BaCdO₂ (space group Pnma), temperature: 300, carriers: electrons, doping: 19; r2SCAN's bands with HSE06's correction to the gap (with spin-orbit coupling); calculated E_g^SOC: 2.28 eV
Hf2ZrN4 (space group Pnma); DFT-r2SCAN; calculated E_P at the smallest direct gap: 0.00 eV
Ag2ZnSnS4 (space group I-42m); r2SCAN+rVV10; ρ_calc: 4.86 g/cm3; E_compound − E_competing phases: 27 meV per atom; E_coh: 3.44 eV atom⁻¹; vs experiment: Ag2ZnSnS4 (pirquitasite, I-4): density 4.822 g/cm³ (calculated from X-ray cell, X-ray diffraction)
ScIr3B2 (space group P6/mmm), wavelength: 633, thickness: 10; DFT-PBEsol; b* value: -1; C*_ab: 1; planar-surface α_s: 49 %; daylight transmittance at a film thickness of 10 nm: 23 %; hyperbolic window width ΔE: 0.00 eV; ΔR between polarizations at 633 nm: 5 points
zircon-type GdVO₄; DFT-HSE06; phonon mean free path at 50% cumulative lattice thermal conductivity at room temperature (BTE, HSE06): 35.9 nm; four-phonon scattering fraction for heat-carrying phonons at room temperature (BTE, HSE06): 6.3 %
magnesioferrite (MgFe₂O₄); r2SCAN+U (remark: without scattering by spins); lattice thermal conductivity along the a axis at room temperature from the Boltzmann transport equation with r2SCAN+U: 21.69 W/(m·K); lattice thermal conductivity along the b axis at room temperature (BTE, r2SCAN+U): 21.69 W/(m·K); κ_L along c at room temperature (r2SCAN+U, phonon BTE): 21.69 W/(m·K); lattice thermal conductivity along the most conductive direction at room temperature (BTE, r2SCAN+U): 21.69 W/(m·K); directionally averaged isotopically pure lattice thermal conductivity κ_lat at room temperature from the Boltzmann transport equation with r²SCAN+U: 21.82 W/(m·K)
PbDy2O2 (space group I4/mmm); DFT-r2SCAN; bulk modulus: 69 GPa
Zn₂SnSiAs₄ (space group I4̄); r2SCAN's bands fitted to HSE06's (with spin-orbit coupling); HSE06 band gap of the underlying bands, including spin–orbit coupling: 1.31 eV
Mg₃Nb₆O₁₁ (space group P3̄m1); DFT-r2SCAN; V/N: 11.8 Å^3/atom; vs experiment: volume 11.80 Å³/atom (diffraction)
Mn3FeGe2 (space group Amm2), (101) surface; DFT-r2SCAN; surface energy per unit area: 1.16 J m⁻²
SrLaEuNbO₆(110) surface (space group P1̄); DFT-r2SCAN (remark: perhaps lowered by a distortion); surface energy per unit area: 0.92 J m⁻²
pyrite-type RhO₂; DFT-r2SCAN; ΔE_f: -0.90 eV atom⁻¹; vs experiment: RhO2 (P42/mnm): formation enthalpy -245 kJ/mol (extrapolated from measurements at 850 to 1,050 K, at 298 K, from a solid-state electrochemical cell's emf)
Na2CoGeO4 (space group Pmn21); r2SCAN+U; V/N: 13.3 Å^3/atom; vs experiment: Na2CoGeO4 (Pc): volume 13.38 Å³/atom (diffraction)
RbBiTe₂ (space group R3̄m); r2SCAN+rVV10; V/N: 38.2 Å^3/atom
TeSe2 (space group C2); DFT-HSE06; calculated lowest direct bandgap: 1.25 eV; calculated E_g^SOC: 1.08 eV
ZnTa₂O₆ (space group Pbcn); r2SCANh; calculated lowest direct bandgap: 4.47 eV; calculated E_g^SOC: 4.34 eV; ρ_calc: 8.58 g/cm3; E_compound − E_competing phases: -19 meV per atom; vs experiment: band gap 4.36 eV
PbY₂Te₄ (space group Pnma), temperature: 300; DFT-r2SCAN; lattice thermal conductivity along the most conductive direction at room temperature (BTE, r2SCAN): 1.07 W/(m·K); κ_L (avg., isotopically pure, 300 K, r2SCAN-BTE): 0.79 W/(m·K); four-phonon scattering rate of heat-carrying phonons normalized to their total rate at room temperature (Boltzmann equation, r2SCAN functional): 11.2 %; phonon MFP at 50% of cumulative κ_L at room temperature from the Boltzmann transport equation with r2SCAN: 30.5 nm; BTE-calculated LTC along the a axis at room temperature using r2SCAN: 0.72 W/(m·K); κ_lat,b (300 K, BTE, r2SCAN): 1.07 W/(m·K)
ScCrC₂(121) surface (space group Pmmn); DFT-r2SCAN; surface energy per unit area: 1.87 J m⁻²
ScPtAl (space group Pnma), (001) surface; DFT-r2SCAN; surface energy per unit area: 1.72 J m⁻²
CaGaON (space group Pca21); DFT-r2SCAN; BTE-calculated LTC along the a axis at room temperature using r2SCAN: 7.15 W/(m·K); κ_lat,b (300 K, BTE, r2SCAN): 5.91 W/(m·K); c-axis lattice thermal conductivity at room temperature from the Boltzmann transport equation with r2SCAN: 8.43 W/(m·K); phonon MFP at 50% of cumulative κ_L at room temperature from the Boltzmann transport equation with r2SCAN: 9.5 nm; κ_L (avg., isotopically pure, 300 K, r2SCAN-BTE): 7.26 W/(m·K); four-phonon scattering rate of heat-carrying phonons normalized to their total rate at room temperature (Boltzmann equation, r2SCAN functional): 10.1 %
HfBi (space group Cmcm); r2SCAN, with independent particles; extinction coefficient κ of the film at a wavelength of 365 nm: 2.69; Re(ñ) of the film at 365 nm: 3.18
YTlSn (space group Cmcm); r2SCAN+rVV10; bulk modulus: 58 GPa
Sr₆CeO₈ (space group Fm3̄m); DFT-HSE06; magnetization M: 0.00 μB per atom
AgIn₂AsTe₂ (space group I4̄m2); r2SCAN+rVV10; ρ_calc: 5.84 g/cm3; E_compound − E_competing phases: 11 meV per atom; E_coh: 3.07 eV atom⁻¹
NaCu3S3 (space group P-31m); DFT-r2SCAN; ρ_calc: 4.09 g/cm3; E_compound − E_competing phases: 31 meV per atom; E_coh: 3.60 eV atom⁻¹; total density of states (TDOS) at E_F: 0.77 per eV per atom
NiGa2O4 (space group Imma); DFT-HSE06 (remark: without scattering by spins); κ_lat (a axis, 300 K, HSE06 BTE): 34.95 W/(m·K); κ_lat along the b axis at room temperature from the phonon Boltzmann equation in HSE06: 34.81 W/(m·K); component of the lattice thermal conductivity tensor along c at room temperature (DFT-HSE06, BTE): 35.74 W/(m·K); average lattice thermal conductivity without isotope scattering at room temperature from the Boltzmann transport equation using HSE06: 35.71 W/(m·K); lattice thermal conductivity along the most conductive direction at room temperature from the Boltzmann transport equation with HSE06: 35.74 W/(m·K); vs experiment: NiGa2O4 (alloy, Fd-3m): thermal conductivity 4 W/(m K) (film, 40 nm, 295 K, time-domain thermoreflectance), thermal conductivity 9 W/(m K) (film, 50 nm, 295 K, time-domain thermoreflectance)
KNbWO₆ (space group Ima2); DFT-r2SCAN; ρ_calc: 4.82 g/cm3; E_compound − E_competing phases: -7 meV per atom; E_coh: 6.17 eV atom⁻¹
ilmenite-type LiNbO₃, temperature: 300, carriers: holes, doping: 19; DFT-r2SCAN; hole mobility μ_h at room temperature along the second-highest-mobility axis (AMSET): 11 cm2/V·s; POP share of the total hole scattering rate at room temperature (pure crystal): 94 %; hole POP scattering rate at room temperature (undoped crystal): 76.8 per ps; μ_p from AMSET at room temperature and 10¹⁹ holes/cm³: 10 cm2/V·s; AMSET-predicted p-type electrical conductivity at a carrier density of 10¹⁹ cm⁻³ and T = 300 K: 16 S/cm; p-type PF_max (AMSET, best axis, 300 K): 61.4 μW/(cm K²)
GdAu (space group Pm3̄m); DFT-r2SCAN; bulk modulus: 89 GPa
Co₃Ni (space group Pm3̄m); DFT-r2SCAN; ΔE_f: -0.01 eV atom⁻¹
La₂MgNiO₆ (space group R3̄), temperature: 300; Boltzmann equation in PBEsol; average lattice thermal conductivity at room temperature from the Boltzmann transport equation (PBEsol): 2.18 W/(m·K); lattice thermal conductivity along the least conductive direction at room temperature (BTE, PBEsol): 2.02 W/(m·K); lattice thermal conductivity anisotropy κ_max/κ_min at room temperature (PBEsol, BTE): 1.23; mean relative phonon linewidth at room temperature (BTE, PBEsol): 3.38 %; coherence fraction κ_C/κ_L at room temperature (PBEsol, BTE): 17.39 %
Sr₃Ga₂As₄ (space group C2/c); Boltzmann equation in r2SCAN; fraction of the phonon thermal conductivity carried by interband tunneling at room temperature (r2SCAN BTE): 12.12 %; highest-to-lowest directional ratio of lattice thermal conductivity κ_l at room temperature obtained by solving the BTE with r2SCAN force constants: 1.40; lowest directional κ_L at room temperature (r2SCAN, phonon BTE): 1.21 W/(m·K); mode-averaged phonon linewidth normalized by frequency at room temperature with the r2SCAN meta-GGA: 1.9 %; BTE-calculated mean phonon thermal conductivity κ_ph at room temperature using the r²SCAN functional: 1.53 W/(m·K)